Cu (Fm-3m), -2.25% biaxial strain in the (001) plane, other dimensions held
functional: r2SCAN
resistivity from phonons at 300 K (in the basal plane): 1.515 μΩ cm
resistivity from phonons at 300 K (along c): 1.508 μΩ cm
electron-phonon coupling constant λ: 0.114
electrons' mean free path at 300 K: 43.73 nm
measured: unstrained Cu (Fm-3m): electron–phonon coupling constant 0.08 (femtosecond pump-probe reflectivity); unstrained Cu (cubic, Fm-3m): resistivity 1.68 μΩ cm (293 K); unstrained Cu (fcc, Fm-3m): resistivity 1.7 μΩ cm (bulk)

Ti2CuAl (P4/mmm)
functional: r2SCAN
volume: 15 Å³/atom

TaKO3 (Pm-3m), (001) plane strained biaxially by +2%, remaining dimensions unchanged
functional: LAK
calculated smallest direct gap: 3.318 eV
measured: unstrained TaKO3 (Pm-3m): smallest direct gap 4.35 eV (single crystal, spectroscopic ellipsometry)

GaB2P3 (P3m1)
functional: PET-MAD-S 1.6 (machine-learned potential)
bulk modulus: 126 GPa

alpha-Ti, (0001) plane strained biaxially by -0.8%
functional: GFN1-xTB (tight binding)
energy relative to the unstrained cell: 1.932 meV/atom
mean in-plane stress, positive in tension: -2.235 GPa

LiKSe (P4/nmm), in the unit cell of KLiTe
functional: LDA
calculated band gap: 2.0 eV

TaNbN2 (P-3m1), in the unit cell of HfTaN2
functional: r2SCAN
resistivity times mean free path, ρλ (in the basal plane): 14.90 10⁻¹⁶ Ω m²
resistivity times mean free path, ρλ (along c): 21.36 10⁻¹⁶ Ω m²

SnPb2Se3 (I4/mmm)
functional: MACE-MPA-0 (machine-learned potential)
energy of formation: -0.5 eV/atom

HfSiC2 (P-4m2)
functional: PET-OMat-S+D3(BJ) (machine-learned potential)
remark: without LO-TO splitting
top optical phonon: 750 cm-1

NaYS2 (R-3m)
functional: LDA
bulk modulus: 54 GPa

CdSnS2 (P-6m2)
functional: PBEsol
volume: 26 Å³/atom

TiAgAl (I4mm)
functional: PBEsol
elastic Debye temperature: 413.6 K